| compound | symmetry | theory | bulk modulus B_0 [GPa] | experimental value |
|---|---|---|---|---|
| C4MoNb2Ta | Pmm2 | DFT-PBEsol | 335 | - |
| Ca2WO5 | C2/c | MACE-MPA-0 (machine-learned potential) | 78 | - |
| SrZrF6 | Fm-3m | SevenNet-l3i5 (machine-learned potential) | 48 | - |
| NbVW2 | Fm-3m | DFT-PBEsol | 254 | - |
| Co3Fe2Sn | P-3m1 | DFT-PBEsol | 182 | - |
| Ge2SSe3 | C2 | PET-OMat-S (machine-learned potential) | 15 | - |
| Mg2SeTe | P4/mmm | DFT-PBEsol | 56 | - |
| CNRu2Ti2 | Pm | PET-OMat-S (machine-learned potential) | 222 | - |
| AgPtSb | F-43m | DFT-HSE06 | 114 | - |
| GeOSc2 | P63/mmc | DFT-PBEsol | 128 | - |
| IrLa2Mg4Pd | Amm2 | PET-OMAD-S (machine-learned potential) | 60 | - |
| Ga2InMg9 | P4/mmm | SevenNet-0 (machine-learned potential) | 39 | - |
| MgY2GeO6 | R-3 | DFT-PBEsol | 137 | - |
| VIr7 | Fm-3m | SevenNet-0 (machine-learned potential) | 308 | - |
| MgNOSc | Pmma | DFT-HSE06 | 149 | - |
| AgMgRuZr | P4mm | PET-OMat-S (machine-learned potential) | 89 | - |
| KRb3Li2Bi2 | Pm | HISS | 13 | - |
| MgN3O6Rb | R3 | SevenNet-0 (machine-learned potential) | 24 | - |
| As2CaO6 | C2/m | DFT-PBEsol | 27 | - |
| InScAl3N5 | R3m | PET-MAD-S 1.6 (machine-learned potential) | 172 | - |
| AlGaSc | Pmma | DFT-PBEsol | 90 | - |
| Ca2VNi2 | C2/m | PET-OMat-S (machine-learned potential) | 56 | - |
| CuSnPTe | R3m | PET-MAD-S 1.6 (machine-learned potential) | 59 | - |
| MgSe (magnesium selenide) | R3m | DFT-PBEsol | 48 | MgSe (Fm-3m): bulk modulus 62.8 GPa (powder, energy-dispersive X-ray diffraction under pressure) |